{"formula": "WS2:Ta ([Ta] = 10^20.54 cm⁻³, growth temperature 1100 °C, anion share 0.6)", "xc": "VASP (PBEsol with hybrid band edges)", "remark": "an upper limit", "log10 of the compensating charge per cm³": 12}
{"formula": "GaSe:Be ([Be] = 10^16.5 cm⁻³, growth temperature 900 °C, anion share 0)", "xc": "VASP (PBEsol with hybrid band edges)", "log10 of the compensating charge per cm³": 17.56, "supersaturation [eV]": -0.697}
{"formula": "hexagonal Ni3SnSi", "sg": "P-6m2, No. 187", "xc": "r²SCAN", "magnetic moment [μB/atom]": 0.00}
{"formula": "tetragonal TiSn2O4", "sg": "P42/mbc, No. 135", "xc": "the study of doping limits (r2SCAN, against HSE06's band edges)", "p-type doping limit above the valence-band top [eV]": 0.23}
{"formula": "BaPt", "sg": "Cmcm", "xc": "r²SCAN", "density [g/cm³]": 9.33, "energy above competing phases [meV/atom]": 50, "cohesive energy [eV/atom]": 4.69, "states at Fermi level [per eV per atom]": 0.08}
{"formula": "orthorhombic Ta3Ge4Si2", "sg": "C222, No. 21", "xc": "r²SCAN", "density [g/cm³]": 10.60, "energy above competing phases [meV/atom]": 94, "cohesive energy [eV/atom]": 5.68, "states at Fermi level [per eV per atom]": 0.40}
{"formula": "L21 Ni2ZnGe", "xc": "r²SCAN", "magnetic moment [μB/atom]": 0.00}
{"formula": "triclinic PbGeS2", "sg": "P-1, No. 2", "xc": "r2SCAN+rVV10", "volume [Å³/atom]": 23.8}
{"formula": "hexagonal BaGeSi3O9", "sg": "P63, No. 173", "xc": "r²SCAN", "density [g/cm³]": 3.85, "energy above competing phases [meV/atom]": 47, "cohesive energy [eV/atom]": 6.08}
{"formula": "(0001) trigonal FrHf2N3 surface", "sg": "P-3m1, No. 164", "xc": "r2SCAN+rVV10", "surface energy [J/m2]": 0.12}
{"formula": "rhombohedral Na2ZrCl6", "sg": "R-3, No. 148", "experiment": "Na2ZrCl6 (P-3m1): density 2.34 g/cm³", "xc": "r2SCAN+rVV10", "density [g/cm³]": 2.54, "energy above competing phases [meV/atom]": -23, "cohesive energy [eV/atom]": 3.95}
{"formula": "K2LiP", "sg": "P63/mmc", "case": "(11-20) surface, atoms: as cut", "xc": "r2SCAN+rVV10", "semilocal ionisation energy [eV]": 3.77, "semilocal electron affinity [eV]": 2.68}
{"formula": "NdIrSi3", "sg": "I4mm", "xc": "r²SCAN", "volume [Å³/atom]": 17.7}
{"formula": "Pa3As", "sg": "Pm-3m", "xc": "GGA-PBE", "formation energy [eV/atom]": -0.47}
{"formula": "hydrogen in tungsten with a vacancy concentration of 8 ppm at 500 °C", "xc": "PBE with harmonic transition-state theory and trapping", "log10 of the apparent D in m²/s": -11.88}
{"formula": "tetragonal Sr2GaTaO6", "sg": "I4/m, No. 87", "experiment": "volume 12.27 Å³/atom (298 K, diffraction)", "xc": "r²SCAN", "volume [Å³/atom]": 12.3}
{"formula": "hexagonal RaCuP", "sg": "P63/mmc, No. 194", "xc": "r2SCAN+rVV10", "density [g/cm³]": 7.26, "cohesive energy [eV/atom]": 3.87, "states at Fermi level [per eV per atom]": 0.12}
{"formula": "K2GeTeO6", "sg": "R3", "xc": "r²SCAN", "magnetic moment [μB/atom]": 0.00}
{"formula": "hexagonal Ga3AlSbAs3", "sg": "P63mc, No. 186", "xc": "HSE", "computed band gap [eV]": 1.41}
{"formula": "germanium in the (001) face of silicon at −4 percent strain with the antimony chemical potential set to Δμ = −0.08 eV", "xc": "Our DFT code (r2SCAN)", "surface energy [J/m²]": 0.446, "clearing potential [eV]": -0.942, "distance to a phase boundary [eV]": 0.86, "segregation energy [eV]": -0.0548}
{"formula": "tetragonal Hf3Rh4Hg2", "sg": "I4/mmm, No. 139", "xc": "r2SCAN+rVV10", "volume [Å³/atom]": 17.6}
{"formula": "ThPt", "sg": "Cmcm", "xc": "r2SCAN+rVV10", "density [g/cm³]": 14.56, "energy above competing phases [meV/atom]": -128, "cohesive energy [eV/atom]": 7.55, "states at Fermi level [per eV per atom]": 0.60}
{"formula": "orthorhombic HfTeO4", "sg": "Pca21, No. 29", "xc": "r2SCAN+rVV10", "volume [Å³/atom]": 12.3}
{"formula": "KNO2", "sg": "P21/c", "xc": "HSE", "computed least direct gap [eV]": 4.56}
{"formula": "trigonal LiBe4AlN4", "sg": "P-3m1, No. 164", "xc": "HSE", "computed band gap [eV]": 5.35}
{"formula": "Nd2ZnTiO6", "sg": "P21/c", "xc": "r²SCAN", "remark": "4f moments left out", "magnetic moment [μB/atom]": 0.00}
{"formula": "tetragonal ThSi2", "sg": "I41/amd, No. 141", "experiment": "volume 20.35 Å³/atom (diffraction)", "xc": "GGA-PBE", "volume [Å³/atom]": 20.6}
{"formula": "Li2CaO2", "sg": "P-3m1", "case": "gap: G0W0, wavelength: 193, thickness: 500", "xc": "r2SCAN with independent particles and G0W0's gap", "spread of the onset of absorption between polarisations [eV]": 0.08, "absorption coefficient at 193 nm [per μm]": 0.00, "limiting solar efficiency of a film 500 nm thick [%]": 0.0, "electronic permittivity by independent particles": 2.84, "Abbe number": 58.9}
{"formula": "LaAlSi2", "sg": "P-3m1", "case": "(10-12) surface", "xc": "r²SCAN", "surface energy [J/m2]": 0.78}
{"formula": "(0001) hexagonal Zr5CuSn3 surface", "sg": "P63/mcm, No. 193", "xc": "r²SCAN", "surface energy [J/m2]": 1.62}
{"formula": "monoclinic K2SiS3", "sg": "C2/m, No. 12", "case": "phosphorus-on-sulfur substitution", "xc": "the study of a defect (r2SCAN, against HSE06's band edges)", "defect's formation energy in mid-gap, under the growth that favours it [eV]": 0.90}
{"formula": "tetragonal AgTe3", "sg": "P4/mmm, No. 123", "case": "face: (0 0 1)", "xc": "r2SCAN+rVV10, with faces that a learned potential relaxed and DFT didn't", "formation energy of a 5 nm particle, from slabs that a learned potential relaxed and DFT didn't [eV per atom]": 0.090}